Simulation summary

Nb3SnSe2S6, sheet; GFN1-xTB (tight binding); calculated electronic band gap: 0.00 eV
stishovite (silicon dioxide) (No. 136), (0 0 1) surface, 8.1 Å film; GGA-PBEsol; calculated electronic band gap: 2.51 eV [measured: bulk SiO2 (P42/mnm): optical gap 8.75 eV (single crystal, 290 K, optical absorption threshold)]
zinc tin antimonide (No. 122); HSE03; calculated electronic band gap: 0.35 eV [measured: band gap 0.4 eV]
cubic argentous oxide (1 1 1) (No. 224), 10.9 Å film; HSE; calculated electronic band gap: 1.45 eV [measured: bulk Ag2O (Pn-3m): band gap 1.4 eV (direct, approximate)]